Simulation summary

Crystal  Symmetry  System  Theory  Remark  Result  measured
orthorhombic V2O5  Pmmn, orthorhombic  point defect Mn(V), 1 of 8 replaced  r2SCAN+rVV10  -  computed widest band gap in the vicinity of the Fermi level 0.890 eV; computed highest occupied to lowest unoccupied eigenvalue gap 0.828 eV  undoped V2O5 (orthorhombic alpha-V2O5, Pmmn): optical gap 2.47 eV (powder, UV-Vis absorption)
monoclinic TaNbO5  C2/m, monoclinic  -  HSE06  -  computed widest band gap in the vicinity of the Fermi level 3.152 eV; computed highest occupied to lowest unoccupied eigenvalue gap 3.152 eV  -
trigonal Ge2SSe  P3m1, trigonal  -  HSE06  -  computed widest band gap in the vicinity of the Fermi level 0.442 eV; computed highest occupied to lowest unoccupied eigenvalue gap 0.442 eV  Ge2SSe (alloy, Pnma): band gap 1.28 eV (optical absorption)
monoclinic In3Al5PAs7  Pm, monoclinic  neutral point defect P(i), supercell size: 32 atoms  SCAN  -  computed widest band gap in the vicinity of the Fermi level 0.378 eV; computed highest occupied to lowest unoccupied eigenvalue gap 0.000 eV  -
triclinic CrVMoO7  P-1, triclinic  -  HSE12s  -  computed widest band gap in the vicinity of the Fermi level 4.209 eV; computed highest occupied to lowest unoccupied eigenvalue gap 4.209 eV; max. atomic spin moment m_s 2.588 μB  -
double perovskite Sr2AlTaO6  -  point defect Zn(Ta), 1 of 4 replaced  DD-RSH-CAM  -  computed widest band gap in the vicinity of the Fermi level 5.212 eV; computed highest occupied to lowest unoccupied eigenvalue gap 0.946 eV; max. atomic spin moment m_s 0.474 μB  -
monoclinic RbVP2S7  C2, monoclinic  neutral vanadium self-interstitial, supercell size: 33 atoms  r2SCANh  -  computed widest band gap in the vicinity of the Fermi level 1.614 eV; computed highest occupied to lowest unoccupied eigenvalue gap 1.614 eV; net magnetic moment of the simulation cell (spin only) 5 μB; max. atomic spin moment m_s 1.824 μB  -
monoclinic Na5PuO6  C2/m, monoclinic  -  HSE06  -  computed widest band gap in the vicinity of the Fermi level 3.445 eV; computed highest occupied to lowest unoccupied eigenvalue gap 3.445 eV; max. atomic spin moment m_s 1.312 μB  -
rhombohedral Sr2ScRuO6  R-3, rhombohedral  point defect F(O), 1 of 18 replaced  HSE06  not the ground state  computed widest band gap in the vicinity of the Fermi level 0.653 eV; net magnetic moment of the simulation cell (spin only) 8 μB; max. atomic spin moment m_s 1.835 μB  -
orthorhombic Ca2SiS4  Fddd, orthorhombic  point defect Y(Ca), 1 of 8 replaced  HSE06  doubtful  computed widest band gap in the vicinity of the Fermi level 3.215 eV; net magnetic moment of the simulation cell (spin only) 0.000 μB; max. atomic spin moment m_s 0.000 μB  -
trigonal RaFeTeO6  P312, trigonal  neutral point defect F(i), supercell size: 27 atoms  LDA+U  doubtful  computed widest band gap in the vicinity of the Fermi level 0.503 eV  -
tetragonal CsCl2  I4/mmm, tetragonal  point defect K(Cs), 1 of 10 replaced  r2SCAN+D4  -  computed widest band gap in the vicinity of the Fermi level 2.662 eV; computed highest occupied to lowest unoccupied eigenvalue gap 2.662 eV  -
orthorhombic KGa3  F222, orthorhombic  point defect Al(Ga) (5-fold site), 1 of 18 replaced  HSE06  -  computed widest band gap in the vicinity of the Fermi level 0.512 eV; computed highest occupied to lowest unoccupied eigenvalue gap 0.512 eV  -
triclinic NbGa5Se9  P1, triclinic  pair in the close arrangement  HSE06  -  computed widest band gap in the vicinity of the Fermi level 1.244 eV; computed highest occupied to lowest unoccupied eigenvalue gap 1.244 eV; pair interaction energy E_int (negative values indicate attraction) -0.526 eV  -
CuAl2AsSe2  I-4m2  -  HSE06  -  computed widest band gap in the vicinity of the Fermi level 1.835 eV; computed highest occupied to lowest unoccupied eigenvalue gap 1.835 eV  -
rhombohedral LiLa2FeO6  R-3, rhombohedral  neutral point defect O(i), supercell size: 40 atoms  r2SCAN  not the ground state  computed widest band gap in the vicinity of the Fermi level 1.100 eV; computed highest occupied to lowest unoccupied eigenvalue gap 1.100 eV  -